DFT results

F2 Ga1 O8 P2 Sr2 (P2₁/c), +0.75% equibiaxial strain in (001) / HSE / cell volume per atom 13.0 Å^3/atom
Cr1 Ni6 Sb1 (P4/mmm) / MACE-MPA-0 (machine-learned potential) / cell volume per atom 12.1 Å^3/atom
Mo2 S5 Te3 W2 (P3m1), uniaxial strain ∥ [11-20]: -1.6% / PET-OMat-S+D3(BJ) (machine-learned potential) / cell volume per atom 19.5 Å^3/atom
Se5 Te1 Ti2 Zr1 (P3m1), +1.5% equibiaxial strain in (0001) / optPBE-vdW / cell volume per atom 25.7 Å^3/atom
Al1 Ni4 U1 (F-43m) / r²SCAN / cell volume per atom 13.2 Å^3/atom
Co1 Ge1 Rh1 Ti1 (R3m) / GGA-PBEsol / cell volume per atom 13.1 Å^3/atom
As1 Ir2 Pd2 Sb1 (P4mm) / r²SCAN / cell volume per atom 17.0 Å^3/atom
Al1 Au3 Pb4 Sr2 (P-4m2) / vdW-DF3-opt1 / cell volume per atom 26.7 Å^3/atom
Co3 Cu2 Ni2 (C2/m) / MACE-MPA-0 (machine-learned potential) / cell volume per atom 11.2 Å^3/atom
Ba2 Mn1 O8 P2 (C2/m), +0.8% equibiaxial strain in (001) / CHGNet 0.3.0 (machine-learned potential) / cell volume per atom 17.3 Å^3/atom; vs experiment: unstrained Ba2 Mn1 O8 P2 (P21/c): volume = 14.89 Å³/atom (diffraction)
Ag1 Cu3 Hf4 In4 Mg4 (P-43m) / GGA-PBEsol / cell volume per atom 18.6 Å^3/atom
C2 Hf3 Nb1 Si2 (P3m1) / GGA-PBEsol / cell volume per atom 14.8 Å^3/atom
hexagonal La₂O₂S, +1.5% equibiaxial strain in (0001) / GGA-PBEsol / cell volume per atom 19.6 Å^3/atom; vs experiment: unstrained La2O2S (P-3m1): volume = 19.70 Å³/atom (diffraction)
Mo1 O2 P1 Sr1 (P4/mmm), P = 16 GPa / PET-MAD-S 1.6 (machine-learned potential) / cell volume per atom 14.3 Å^3/atom
Hf1 In4 Rh6 Ti1 (Amm2), +2% equibiaxial strain in (001) / r²SCAN / cell volume per atom 16.6 Å^3/atom
Al4CO4 (Cmc21), +1% biaxial strain in the (001) plane / r²SCAN / cell volume per atom 12.5 Å^3/atom; vs experiment: unstrained Al4CO4 (Cmc21): volume = 12.46 Å³/atom (diffraction)
C4 N1 V4 W1 (R-3m) / r2SCAN+rVV10 / cell volume per atom 9.1 Å^3/atom
γ-MnS (P6₃mc), FM configuration / rev-vdW-DF2 / cell volume per atom 21.8 Å^3/atom; vs experiment: MnS (F-43m): volume = 21.95 Å³/atom (diffraction)
Mg2 O4 Si1 (P-3m1) / HSE / cell volume per atom 10.4 Å^3/atom; vs experiment: Mg2 O4 Si1 (Pnma): volume = 10.34 Å³/atom (diffraction)
N1 Zn1 (F-43m) / r²SCAN / cell volume per atom 11.6 Å^3/atom
Be1 Li2 Se4 Sn1 (I-4), P = 1 GPa / PET-MAD-S 1.6 (machine-learned potential) / cell volume per atom 22.6 Å^3/atom
Au2 Pd1 Ta3 Zn6 (Cmmm) / r2SCAN+rVV10 / cell volume per atom 15.2 Å^3/atom
Li2 Se1 Ta2 Te3 (P3m1), P = 4 GPa / GGA-PBEsol / cell volume per atom 19.7 Å^3/atom
CoPt3Al12 (P4/mmm) / MS1 / cell volume per atom 14.5 Å^3/atom
C7H8O2Te (P-1), -0.75% uniaxial strain along [010] / r2SCAN+D3(BJ) / cell volume per atom 10.5 Å^3/atom
Ca1 Na1 Sb1 (F-43m) / PET-MAD-S 1.6 (machine-learned potential) / cell volume per atom 33.0 Å^3/atom
As3 Gd2 Ir4 Mn1 (P-4m2) / r²SCAN / cell volume per atom 17.7 Å^3/atom
hexagonal-diamond Ge / r²SCAN / cell volume per atom 22.8 Å^3/atom; vs experiment: Ge (Fd-3m): volume = 22.64 Å³/atom (298 K, diffraction)
Nb8 Ta1 Zr3 (R3m), +0.5% equibiaxial strain in (10-10) / PET-OMat-S (machine-learned potential) / cell volume per atom 20.0 Å^3/atom
AlGaO3 (C2/c), +1.6% biaxial strain in the (001) plane / r²SCAN / cell volume per atom 10.0 Å^3/atom
Pt1 Rh6 (C2/m) / MACE-MPA-0 (machine-learned potential) / cell volume per atom 14.3 Å^3/atom
Al1 Ga1 O2 Sr6 (I4/mmm) / PET-OMat-S (machine-learned potential) / cell volume per atom 27.6 Å^3/atom